Calculated properties

DFT (r2SCAN) gives AuCd2 (Fm-3m) an energy of the cheapest swap of two unlike atoms of 1.12 eV.
DFT (r2SCAN) predicts that Sc2PdAl8(1 1 2) surface (P4/mmm) has a surface energy of 1.41 J/m².
DFT (r2SCAN) gives pyrochlore Gd2Sn2O7 a bulk modulus of 185 GPa. In the lab, Gd2Sn2O7 (Fd-3m) shows a bulk modulus of 192.8 GPa (powder, ultrasonic resonance).
DFT (r2SCAN) gives magnesioferrite (MgFe2O4) a magnetic moment of 0.00 μB per atom. As measured, it has a saturation moment per atom of 0.157 μB (spinel, 0 K).
DFT (r2SCAN) predicts that ZrMoAl (Cmcm) has a volume of 17.9 Å³ per atom.
DFT (r2SCAN) gives BaZnGeS4 (I222) a formation energy of -1.23 eV per atom.
r²SCAN+rVV10 gives La2Ni2Ir(1 1 2) surface (Immm) (non-spin-polarized) a surface energy of 1.37 J/m².
DFT (r2SCAN) predicts that CuGe53 (F-43m) has a magnetic moment of 0.00 μB per atom.
DFT (r2SCAN) predicts that SrLaAgS3 (C2/m) has a density of 4.74 g/cm³, an energy above competing phases of 41 meV/atom and a cohesive energy of 4.78 eV/atom.
DFT (r2SCAN) gives Bi8Sb7AsO32 (P-1) a density of 8.33 g/cm³, an energy above competing phases of 22 meV/atom and a cohesive energy of 4.15 eV/atom.
an optimally tuned hybrid (PBE-based, with a spin-orbit correction) predicts that Ba3MgTa2O9 (P-3m1) has a theoretical excess of the least direct gap over the band gap, by the optimally tuned hybrid of 0.12 eV.
r²SCAN+rVV10 gives ScTiP (Pnma) a magnetic moment of 0.00 μB per atom.
r²SCAN+rVV10 predicts that SrCu2GeS4 (P3221) has a formation energy of -0.95 eV per atom.
DFT (r2SCAN) gives the (023) surface of Hf3PtN (Cmcm) a work function of 4.04 eV.
the study of adsorption in HSE06+D4 (starting from r²SCAN's structures) gives the (111) surface of L12 Cu3Al (Pm-3m) an adsorption energy of S by HSE06+D4 of -1.57 eV.
r²SCAN+rVV10 predicts that Sc7SbSe5 (Cmcm) (remark: the magnetic order is undecided) has a largest atomic moment of 0.15 μB, a magnetisation of 0.04 T, a size of the spin polarisation at Fermi level of 14 % and a lead of parallel spins over the best other order of 1 meV per magnetic atom.
r²SCAN+rVV10 gives α-Mg3Sb2 a shear modulus of 21 GPa and a Young's modulus of 54 GPa. When it is measured, the shear modulus is 15.7 GPa (resonant ultrasound spectroscopy) and the Young's modulus is 41 GPa (approximate value).
DFT (r2SCAN) predicts that Hf3NiSi3(1 1 3) surface (C2/m) (non-spin-polarized) has a surface energy of 2.03 J/m².
DFT (r2SCAN) predicts that NpPd8(1 0 1) surface (I4/mmm) has a work function of 4.60 eV.
DFT (r2SCAN) gives SmInS3 (Pnma) (remark: 4f moments left out) a magnetic moment of 0.00 μB per atom.
DFT (r2SCAN) gives the (20-1) surface of Ga7Nb8BO32 (Cm) a surface energy of 0.68 J/m².
hybrid DFT (HSE06) gives tetragonal BaCN2 a magnetic moment of 0.00 μB per atom.
r²SCAN+rVV10 gives Ba3Al3N5 (P-1) a shear modulus of 47 GPa and a Young's modulus of 122 GPa.
r²SCAN+rVV10 gives η-carbide-type Zr3Zn3O a bulk modulus of 138 GPa.